Calculated properties

When SnGe3S4 (C2/m, #12) ((001) biaxial strain, ε = -1%) is calculated with r2SCAN, the longest distance from Ge to its first shell of neighbours is 3.070 Å and the strain normal to the (001) plane is 0.603 %.

We ran PBE on Zr2Ti3N5 (C2/m, #12) and found that its density of states within about 0.2 eV of the Fermi level is 0.421 states/eV per atom.

When TaNbW2 (Pm) is calculated with SCAN, the density of states within about 0.4 eV of the Fermi level is 0.679 states/eV per atom.

In experiments on unstrained TiO2 (I41/amd), the volume is 11.37 Å³/atom (298 K, diffraction). We ran PBEsol on anatase TiO2 (I41/amd) (-1% biaxial strain in the (001) plane) and found that its volume is 11.3 Å³ per atom.

We ran HSE06@PBE on a two-dimensional crystal of GaSe (gallium selenide) and found that its computed band gap is 2.59 eV.

We ran vdW-DF-cx on WMoN2 (Pmm2, #25) ([100] axis strained uniaxially by +1.5%) and found that its density of states within about 0.2 eV of the Fermi level is 0.527 states/eV per atom, its mean Fermi velocity is 5.455 10⁵ m/s, its energy relative to the unstrained cell is 3.923 meV/atom and its uniaxial stress, positive in tension is 7.922 GPa.

We ran LDA on CoAgCu (Imm2) and found that its magnetic moment is 0.53 μB per atom.

Experimentally, TaVO5 (Pnma) has a = 11.86, b = 5.516, c = 6.928 Å (diffraction, on the paper's own axes). When TaVO5 (Pnma) is calculated with r2SCAN, the lattice constant a is 11.91 Å, the lattice constant b is 5.560 Å, the lattice constant c is 6.985 Å, the density is 4.477 g/cm³, the mean distance to the nearest neighbour is 1.762 Å and the shortest distance from V to its first shell of neighbours is 1.694 Å.

In the lab, Co2MnGa (Fm-3m) shows an ordered moment of 3 μB (L21, for Mn). We ran AM05 on Heusler Co2MnGa (Fm-3m, #225) and found that its density of states within about 0.2 eV of the Fermi level is 0.618 states/eV per atom, its mean Fermi velocity is 1.872 10⁵ m/s, its spin polarisation near the Fermi level is 68.52 % and its largest spin moment on one atom is 2.643 μB.

We ran PBEsol on a two-dimensional crystal of GeSb2Te4 (GST124) (biaxially strained in plane by +1%) and found that its energy relative to the unstrained cell is 1.578 meV/atom and its mean in-plane stress, positive in tension is 1.142 N/m.

When L12 La3In (Pm-3m, #221) ((110) biaxial strain, ε = +2%) is calculated with MACE-MPA-0 (machine-learned potential), the lowest optical phonon at the zone centre (negative if imaginary) is 37.15 cm⁻¹.

We ran LDA on TaWSe2Te2 (P-6m2, #187) (at 2 GPa) and found that its density of states within about 0.2 eV of the Fermi level is 0.511 states/eV per atom.

We ran PET-OMat-S (machine-learned potential) on PbSn2C3 (P3m1, #156) and found that its formation energy is 0.98 eV per atom.

We ran MACE-MPA-0 (machine-learned potential) on a two-dimensional crystal of Ti4SeS7 (uniaxial ε = -0.75% along the shortest lattice translation) and found that its energy relative to the unstrained cell is 0.495 meV/atom and its uniaxial stress, positive in tension is -0.618 N/m.

We ran SCAN on Ca2TiCrO6 (P4/mmm, #123) and found that its computed band gap is 0.00 eV.

In the lab, TiO (Fm-3m) shows a density of 4888 kg/m³ (rock salt) and a = 4.162 Å (NaCl type, stoichiometric, about 16% vacant lattice sites). We ran PBEsol on TiO (Fm-3m) and found that its density is 5.611 g/cm³, its mean distance to the nearest neighbour is 2.114 Å, its lattice constant a is 4.229 Å and its shortest distance from Ti to another atom is 2.114 Å.